{"formula": "KCl2", "sg": "Fm-3m", "xc": "rev-vdW-DF2", "cell volume per atom [Å³ per atom]": 31.2}
{"formula": "rhombohedral ScAl3N4", "sg": "R3m", "xc": "PET-OMat-S (machine-learned potential)", "cell volume per atom [Å³ per atom]": 11.6}
{"formula": "tetragonal Zn2Sn2Se3Te", "sg": "P4mm", "xc": "PET-OMAD-S (machine-learned potential)", "cell volume per atom [Å³ per atom]": 23.5}
{"formula": "scheelite-type KTcO4", "sg": "I41/a", "xc": "PET-OMat-S (machine-learned potential)", "cell volume per atom [Å³ per atom]": 18.1, "experiment": "volume 16.99 Å³/atom (diffraction)"}
{"formula": "orthorhombic In3GaP2As2", "sg": "Amm2", "xc": "MACE-MPA-0 (machine-learned potential)", "cell volume per atom [Å³ per atom]": 26.7}
{"formula": "rhombohedral cesium hexachlorotantalate(V)", "sg": "R-3", "xc": "DFT-r2SCAN", "cell volume per atom [Å³ per atom]": 32.5}
{"formula": "rhombohedral In3Se4", "sg": "R-3m", "case": "at 2 GPa", "xc": "HSE06+D3(BJ)", "cell volume per atom [Å³ per atom]": 23.2}
{"formula": "monoclinic Ba2YInAg2S2Se4", "sg": "C2/m", "case": "-0.75% uniaxial strain along [100]", "xc": "DFT-HSE06", "cell volume per atom [Å³ per atom]": 25.6}
{"formula": "TaSn3Se8", "sg": "P3m1", "xc": "rev-vdW-DF2", "cell volume per atom [Å³ per atom]": 25.5}
{"formula": "tetragonal CaAgBi", "sg": "P4/nmm", "xc": "DFT-PBEsol", "cell volume per atom [Å³ per atom]": 25.9}
{"formula": "orthorhombic Hf3Ta4TiSi4", "sg": "Amm2", "xc": "DFT-PBEsol", "cell volume per atom [Å³ per atom]": 16.5}
{"formula": "tetragonal RuPd3Ge2Si2", "sg": "P4mm", "case": "-0.75% biaxial strain in the (001) plane", "xc": "DFT-r2SCAN", "cell volume per atom [Å³ per atom]": 14.5}
{"formula": "tetragonal diindium tritelluride", "sg": "I41md", "xc": "DFT-r2SCAN", "cell volume per atom [Å³ per atom]": 42.4, "experiment": "In2Te3 (F-43m): volume 35.18 Å³/atom (diffraction)"}
{"formula": "tetragonal Sc4ZnCdGa2", "sg": "P4/mmm", "xc": "DFT-PBEsol", "cell volume per atom [Å³ per atom]": 18.8}
{"formula": "monoclinic Ge2Sn3C3", "sg": "Pm", "case": "-0.75% uniaxial strain along [100]", "xc": "PET-OMAD-S (machine-learned potential)", "cell volume per atom [Å³ per atom]": 17.5}
{"formula": "orthorhombic KInS2", "sg": "Pna21", "case": "+2% biaxial strain in the (100) plane", "xc": "DFT-r2SCAN", "cell volume per atom [Å³ per atom]": 29.3, "experiment": "unstrained KInS2 (C2/c): volume 27.91 Å³/atom (diffraction)"}
{"formula": "B2 strontia", "case": "at 15 GPa", "xc": "r2SCANh", "cell volume per atom [Å³ per atom]": 13.4, "experiment": "SrO (Fm-3m) at ambient pressure: volume 17.18 Å³/atom (diffraction)"}
{"formula": "orthorhombic Ta6V2Pd", "sg": "Immm", "xc": "BEEF-vdW", "cell volume per atom [Å³ per atom]": 17.0}
{"formula": "BeFe2Si", "sg": "Fm-3m", "xc": "DFT-PBEsol", "cell volume per atom [Å³ per atom]": 9.5}
{"formula": "Ti4AlCN2", "sg": "P-6m2", "xc": "mBEEF", "cell volume per atom [Å³ per atom]": 11.4}
{"formula": "SrAg2Pt", "sg": "Cmcm", "xc": "DFT-PBEsol", "cell volume per atom [Å³ per atom]": 21.4}
{"formula": "monoclinic MgZnSSe", "sg": "Pm", "case": "-1.6% biaxial strain in the (001) plane", "xc": "DFT (LDA)", "cell volume per atom [Å³ per atom]": 21.3}
{"formula": "VCo2Si", "sg": "Fm-3m", "xc": "DFT-PBEsol", "cell volume per atom [Å³ per atom]": 11.0}
{"formula": "tetragonal RuIn3", "sg": "P42/mnm", "case": "+1% biaxial strain in the (110) plane", "xc": "PET-OMat-S+D3(BJ) (machine-learned potential)", "cell volume per atom [Å³ per atom]": 22.6}